| Formula | Symmetry | System | Method | Remark | Highest phonon wavenumber at q = 0 (without LO–TO splitting) [1/cm] | measured |
|---|---|---|---|---|---|---|
| CdCuS₂ | P3m1 | - | PET-OMat-S (machine-learned potential) | without LO-TO splitting | 305 | - |
| Ca₂TiNbO₆ | P4/mmm | - | MACE-MPA-0 (machine-learned potential) | without LO-TO splitting | 611 | - |
| ScBAs₂ | P3m1 | - | LDA | without LO-TO splitting | 636 | - |
| lithium chloride | Fm-3m | in the LiBr lattice | PBEsol | without LO-TO splitting | 30 | LiCl (Fm-3m): highest zone-centre phonon = 201 cm⁻¹ (film, far-infrared transmission) |
| Pt2STe | - | sheet | PBE | without LO-TO splitting | 249 | - |
| calcium nitride hydride | P-3m1 | uniaxial ε_[0001] = -3%, ε_⊥ = 0 | PBEsol | without LO-TO splitting | 810 | - |
| PtPdNi₂ | C2/m | - | SevenNet-0 (machine-learned potential) | without LO-TO splitting | 242 | - |
| orthorhombic lead chloride | - | under uniaxial strain of +1.6% in the [100] direction | PBEsol | without LO-TO splitting | 220 | - |